Computed values

| Crystal | Space group | Case | Method | Result | experiment |
|---|---|---|---|---|---|
| orthorhombic AlCe | Cmcm | - | DFT-PBEsol | ρ 6.444 g/cm3; mean nearest-neighbour (NN) spacing 2.884 Å; cell parameter a 3.185 Å; cell parameter along the b axis 12.03 Å; c-axis lattice parameter 4.497 Å | AlCe (rhombic, Cmcm): density 5.411 g/cm³ (X-ray density) |
| brownmillerite In2Sr2O5 | - | under biaxial strain of -1.6% in the (100) plane | DFT-PBEsol | mean atomic volume 15.3 Å³ per atom | unstrained In2Sr2O5 (Ima2): volume 15.46 Å³/atom (diffraction) |
| C5H7N11O6 | P-1 | at 1 GPa | r2SCAN+D3(BJ) | mean atomic volume 9.2 Å³ per atom | C5H7N11O6 (P-1) at ambient pressure: volume 9.97 Å³/atom (150 K, diffraction) |
| trigonal RuI3 | P-31m | - | PBEsol+DMFT | maximum dynamically screened moment of a d shell in the paramagnetic state 0.589 Bohr magnetons; largest unscreened (instantaneous) d-shell local moment 1.471 Bohr magnetons; quasiparticle mass enhancement 1.622 | - |
| Ba2Pt3CuSn4 | P-4m2 | at 0.5 GPa | DFT-r2SCAN | D(E) averaged from about 0.2 eV below to about 0.2 eV above EF 0.472 states/eV per atom | - |
| tetragonal WTiK2N4 | I-4 | - | DFT-r2SCAN | cell parameter a 5.750 Å; c-axis lattice parameter 8.402 Å; ρ 4.374 g/cm3; mean nearest-neighbour (NN) spacing 2.120 Å | - |
| Co3CuIn4 | P3m1 | - | HISS | D(E) averaged from about 0.2 eV below to about 0.2 eV above EF 0.356 states/eV per atom; spin polarization ratio near the Fermi energy -17.02 %; maximum local spin moment 2.389 Bohr magnetons | - |
| orthorhombic Al2Ga2ZnMgO8 | Imm2 | under biaxial strain of -0.5% in the (001) plane | DFT-HSE06 | computed electronic band gap 5.47 eV | - |